DFT results

CoRu3WSi5 (P4mm, No. 99) was studied in r2SCAN, where its formation energy from the elements equals -0.38 eV per atom.
Sn2VSe6 (R-3, No. 148) was studied in r2SCAN+D3(BJ), where its formation energy from the elements equals -0.49 eV per atom.
Within r2SCAN, Sc4CNO2 (I4/mmm, No. 139) is found to have a formation energy from the elements of -2.49 eV per atom.
Within MACE-MPA-0 (machine-learned potential), PdBaO3 (P6_3mc, No. 186) is found to have a formation energy from the elements of -1.57 eV per atom.
Ta6NbHfC4 (Cm, No. 8) was studied in r2SCAN, where its formation energy from the elements equals -0.72 eV per atom.
Within LDA, Al3RhHf2 (R-3m, No. 166) (remark: doubtful: it includes the strain energy of another functional's geometry) is found to have a formation energy from the elements of -0.67 eV per atom.
AlB2P2As (I-4m2, No. 119) was studied in r2SCAN, where its formation energy from the elements equals -0.26 eV per atom.
In2O3 (C2/m, No. 12) was studied in PBEsol, where its formation energy from the elements equals -1.59 eV per atom. Experimentally, In2O3 (Ia-3) has a formation enthalpy of -925.8 kJ/mol (298 K, Kubaschewski thermochemical tables).
TaRhCoZn (F-43m) was studied in PBEsol, where its formation energy from the elements equals -0.36 eV per atom.
AgScSrSSe2 (Cmcm, No. 63) was studied in MS1 (remark: doubtful: it includes the strain energy of another functional's geometry), where its formation energy from the elements equals -1.52 eV per atom.
A freestanding sheet of SnTiSSe3 (Pm, No. 6) (1-layer) was studied in r2SCAN+D3(BJ), where its formation energy from the elements equals -0.78 eV per atom.
Within PBEsol, Rh8FeCo (Cmmm) is found to have a formation energy from the elements of 0.01 eV per atom.
MoTa3Ti4C6 (P1, No. 1) was studied in PBEsol, where its formation energy from the elements equals -0.78 eV per atom.
Within r2SCAN+rVV10, CrF5 (Pbcm, No. 57) is found to have a formation energy from the elements of -2.44 eV per atom. In the lab, it shows a formation enthalpy of -1244 kJ/mol, or -2.149 eV per atom (give or take 0.021, at 298 K, from gas-phase and heterogeneous equilibria).
Within r2SCAN, Bi3Sr4Ba2O2 (I4/mmm, No. 139) is found to have a formation energy from the elements of -1.77 eV per atom.
Within MACE-MPA-0 (machine-learned potential), ZrHf3O2 (Imma, No. 74) is found to have a formation energy from the elements of -1.82 eV per atom.
Ag2HPO4 (P3_112, No. 151) was studied in r2SCAN+rVV10, where its formation energy from the elements equals -1.38 eV per atom.
Al5GaAs4Sb2 (P2, No. 3) was studied in HSE06, where its formation energy from the elements equals -0.47 eV per atom.
Within r2SCAN, MnCuRbTeS (C222_1, No. 20) (remark: not the ground state) is found to have a formation energy from the elements of -0.86 eV per atom.
Within PBEsol, NiMoSi (Pnma, No. 62) is found to have a formation energy from the elements of -0.55 eV per atom.
TaCrN (P31m) was studied in PBEsol, where its formation energy from the elements equals -0.70 eV per atom.
Cu3Pt (P6_3/mmc, No. 194) was studied in r2SCAN, where its formation energy from the elements equals -0.14 eV per atom. When Cu3Pt (Pm-3m) is measured, the formation enthalpy is -43.19 kJ/mol (powder, direct synthesis calorimetry).
VRb2Se5 (C2, No. 5) was studied in PBEsol (remark: not the ground state), where its formation energy from the elements equals -0.74 eV per atom.
Within SevenNet-l3i5 (machine-learned potential), Sn3GaAl2Ag2Ba2 (C2, No. 5) is found to have a formation energy from the elements of -0.38 eV per atom.
Within r2SCAN, TaZr2Hf3N6 (P3m1, No. 156) is found to have a formation energy from the elements of -1.75 eV per atom.
Al12Nb5Ti6Ta (I4mm, No. 107) was studied in PBEsol, where its formation energy from the elements equals -0.35 eV per atom.
Within PBEsol, Sn4Cu2Pd (R-3m, No. 166) is found to have a formation energy from the elements of -0.18 eV per atom.
Within HSE06, Ga3Al5N4P4 (P1, No. 1) is found to have a formation energy from the elements of -0.66 eV per atom.
Mo2ZrSiC4 (P3m1, No. 156) was studied in r2SCAN+rVV10, where its formation energy from the elements equals 0.04 eV per atom.
Within PET-MAD-S 1.6 (machine-learned potential), La2Pt2In (P4/mbm) is found to have a formation energy from the elements of -1.17 eV per atom.
Mg2BaLi2Si2 (R-3m, No. 166) was studied in r2SCAN (remark: doubtful: it includes the strain energy of another functional's geometry), where its formation energy from the elements equals -0.36 eV per atom.
CuLu3O6 (P-1, No. 2) was studied in PBEsol, where its formation energy from the elements equals -2.81 eV per atom.